Simulation summary

At the SOGGA level, PdRuSi (F4̄3m) shows a C44 of 44.15 GPa, a VRH Poisson's ratio of 0.356, a longitudinal sound speed in the polycrystalline material of 5.910 km/s, a polycrystalline transverse sound velocity of 2.791 km/s and an elastic-constant Debye temperature TD of 383.5 K.
At the PET-OMAD-S (machine-learned potential) level, WNbGe₂Si₂ (P4mm) shows a C44 of 138.7 GPa, a VRH Poisson's ratio of 0.206, a longitudinal sound speed in the polycrystalline material of 6.136 km/s, a polycrystalline transverse sound velocity of 3.734 km/s and an elastic-constant Debye temperature TD of 501.9 K.
At the SevenNet-l3i5 (machine-learned potential) level, SnZnSeO₆ (P312) shows a C44 of 19.15 GPa, a VRH Poisson's ratio of 0.363, a longitudinal sound speed in the polycrystalline material of 5.468 km/s, a polycrystalline transverse sound velocity of 2.534 km/s and an elastic-constant Debye temperature TD of 375.5 K.
At the WC level, AlLiC (F4̄3m) shows a C44 of 113.0 GPa, a VRH Poisson's ratio of 0.120, a longitudinal sound speed in the polycrystalline material of 11.00 km/s, a polycrystalline transverse sound velocity of 7.228 km/s and an elastic-constant Debye temperature TD of 1098 K.
According to PBEsol, KInCl4 (I41/a) has a C44 of 5.24 GPa, a Γ-point frequency of the computational cell's topmost phonon branch of 311.2 cm-1, a VRH Poisson's ratio of 0.311, a longitudinal sound speed in the polycrystalline material of 2.685 km/s, a polycrystalline transverse sound velocity of 1.406 km/s and an elastic-constant Debye temperature TD of 151.4 K.
According to PET-MAD-S 1.6 (machine-learned potential), Cu₂AgSiS₄ (I4̄2m) has a C44 of 32.05 GPa, a VRH Poisson's ratio of 0.360, a longitudinal sound speed in the polycrystalline material of 4.909 km/s, a polycrystalline transverse sound velocity of 2.297 km/s and an elastic-constant Debye temperature TD of 290.2 K.
At the r2SCAN level, chalcopyrite CuInSe2 (I-42d) shows a C44 of 33.07 GPa, a VRH Poisson's ratio of 0.333, a longitudinal sound speed in the polycrystalline material of 4.034 km/s, a polycrystalline transverse sound velocity of 2.018 km/s and an elastic-constant Debye temperature TD of 231.8 K. Experimentally, CuInSe2 (I-42d) has a Poisson's ratio of 0.35 (polycrystal, 295 K, from pulse-echo speeds of sound), a longitudinal speed of sound of 4.143 km/s (polycrystal, 295 K, ultrasonic pulse-echo), a transverse speed of sound of 2.1 km/s (diamond-like, literature experiment) and a Debye temperature of 218 K (chalcopyrite).
According to MACE-MPA-0 (machine-learned potential), Ca2TlIO6 (R3) has a C44 of 28.02 GPa, a VRH Poisson's ratio of 0.342, a longitudinal sound speed in the polycrystalline material of 4.727 km/s, a polycrystalline transverse sound velocity of 2.319 km/s and an elastic-constant Debye temperature TD of 307.8 K.
At the PET-OMAD-S (machine-learned potential) level, Zr2InAs (R3m) shows a C44 of 70.61 GPa, a VRH Poisson's ratio of 0.303, a longitudinal sound speed in the polycrystalline material of 4.645 km/s, a polycrystalline transverse sound velocity of 2.468 km/s and an elastic-constant Debye temperature TD of 293.9 K.
According to MACE-MPA-0 (machine-learned potential), ordered TaTiGe₀.₅Si₀.₅ (P4mm) has a C44 of 92.06 GPa and a VRH Poisson's ratio of 0.282.
According to GFN1-xTB (tight binding), HfNb₈ (I4/mmm) has a C44 of 41.97 GPa, a VRH Poisson's ratio of 0.327, a longitudinal sound speed in the polycrystalline material of 4.011 km/s, a polycrystalline transverse sound velocity of 2.035 km/s and an elastic-constant Debye temperature TD of 250.5 K.
According to PET-OMat-S (machine-learned potential), ZnTlAsSe (R3m) has a C44 of 18.03 GPa, a VRH Poisson's ratio of 0.299, a longitudinal sound speed in the polycrystalline material of 3.376 km/s, a polycrystalline transverse sound velocity of 1.808 km/s and an elastic-constant Debye temperature TD of 197.8 K.
At the Stillinger-Weber (force field) level, Hg5SSe2Te2 (R3m) shows a C44 of 15.61 GPa, a VRH Poisson's ratio of 0.348, a longitudinal sound speed in the polycrystalline material of 2.950 km/s, a polycrystalline transverse sound velocity of 1.423 km/s and an elastic-constant Debye temperature TD of 154.0 K.
According to AM05, CuAuSr₂ (Fm3̄m) has a C44 of 19.89 GPa, a VRH Poisson's ratio of 0.281, a longitudinal sound speed in the polycrystalline material of 3.015 km/s, a polycrystalline transverse sound velocity of 1.665 km/s and an elastic-constant Debye temperature TD of 185.4 K.
At the PET-OMAD-S (machine-learned potential) level, TaB2 (R-3m) shows a C44 of 162.1 GPa, a VRH Poisson's ratio of 0.242, a longitudinal sound speed in the polycrystalline material of 6.329 km/s, a polycrystalline transverse sound velocity of 3.695 km/s and an elastic-constant Debye temperature TD of 562.4 K. As measured, TaB2 (P6/mmm) has a Debye temperature of 452 K (calorimetric, low-temperature heat capacity).
At the SevenNet-l3i5+D3(BJ) (machine-learned potential) level, In6NP4As (R3) shows a C44 of 23.59 GPa, a VRH Poisson's ratio of 0.302, a Vickers hardness (empirical model) of 4.071 GPa, a longitudinal sound speed in the polycrystalline material of 4.252 km/s, a polycrystalline transverse sound velocity of 2.266 km/s and an elastic-constant Debye temperature TD of 262.1 K.